Crystal; Symmetry; Functional; Remark; Formation energy from the elements [eV/atom]; expt.
Ca2LaIr; Cmcm; PBEsol; -; -0.36; -
SnSi2; P6/mmm; PBEsol; -; 0.35; -
NbMnPtAl; F-43m; MACE-MPA-0 (machine-learned potential); -; -0.44; -
nickeline (NiAs); P63/mmc; rSCAN; doubtful: it includes the strain energy of another functional's geometry; -0.30; formation enthalpy -72 kJ/mol (hexagonal, 298 K)
CuTlSeS; P-4; PBEsol; -; -0.23; -
Ta2TiSiC4; P3m1; OFR2; -; -0.14; -
ordered In0.5Ga0.5P0.5As0.5; Pmn21; PBEsol; -; -0.26; -
La2CoAg; P2/m; PBEsol; -; -0.11; -
Hf2WC2N; Imm2; HSE06; -; -0.86; -
WTe3Se8; R-3m; PET-MAD-S 1.6 (machine-learned potential); doubtful: it includes the strain energy of another functional's geometry; -0.05; -
CrNbO3; R-3c; LDA; doubtful: it includes the strain energy of another functional's geometry; -2.13; -
MoPd; Pmma; r2SCAN; -; 0.01; -
TaCoIrAl5; P1; OFR2; doubtful: it includes the strain energy of another functional's geometry; -0.38; -
Sc2FeAlC; P4/mmm; MACE-MPA-0 (machine-learned potential); -; -0.47; -
BaOsF6; R-3m; HSE06; -; -2.72; -
Ge3SiC6; R3m; BEEF-vdW; -; 0.81; -
RhIn2; Fm-3m; RPA@r²SCAN; -; -0.34; -
HfPd8; I4/mmm; SCAN; doubtful: it includes the strain energy of another functional's geometry; -0.48; -
MgIn2Se2Te2; C2; PET-MAD-S 1.6 (machine-learned potential); -; -0.78; -
B2 IrAl; Pm-3m; PBEsol; -; -0.93; formation enthalpy -185.5 kJ/mol (powder, direct synthesis calorimetry)
Ba2IrO4; P2/m; r2SCAN; -; -1.89; -
Cs2AgCoCl6; P-3m1; LDA; -; -1.46; -
C6H14As4O4Te2; P-1; rVV10; -; -0.06; -
MgLi2SnSe4; I-4; r2SCAN; -; -1.10; -
Li5PS; P4/mmm; HSE06; -; -1.02; -
In6N3As2Sb; Cm; PET-MAD-S 1.6 (machine-learned potential); -; -0.03; -
ordered Hg0.5Mg0.5S0.25Se0.75; P3m1; LDA; doubtful: it includes the strain energy of another functional's geometry; -0.78; -
Rh3Zn; Imm2; r2SCAN; doubtful: it includes the strain energy of another functional's geometry; -0.19; -
LaFeO3; Imma; HSE06; doubtful: it includes the strain energy of another functional's geometry; -2.68; LaFeO3 (Pnma): formation enthalpy -1374 kJ/mol, or -2.848 eV/atom (298 K)
Nb3Zn2; I4/mmm; r2SCAN; -; 0.05; -
NiCu2Mn2O6; R3; TM; doubtful: it includes the strain energy of another functional's geometry; -1.17; -
TaMoNiAl9; R3; PET-OMat-S (machine-learned potential); -; -0.21; -